- rhombohedral HgTiO3 in R3c: DFT (r2SCAN) (remark: without LO-TO splitting) highest-frequency Γ mode without LO–TO splitting 769 cm-1
- MnSiP5 in C2/m: DFT (r2SCAN) (remark: without LO-TO splitting) highest-frequency Γ mode without LO–TO splitting 535 cm-1
- zinc blende AlN: DFT (r2SCAN) (remark: without LO-TO splitting) highest-frequency Γ mode without LO–TO splitting 665 cm-1; vs measured: AlN (F-43m): highest zone-centre phonon 646 cm⁻¹ (film, infrared spectroscopic ellipsometry)
- FeTi6SbO16 in C2/m: DFT (r2SCAN) (remark: without LO-TO splitting) highest-frequency Γ mode without LO–TO splitting 804 cm-1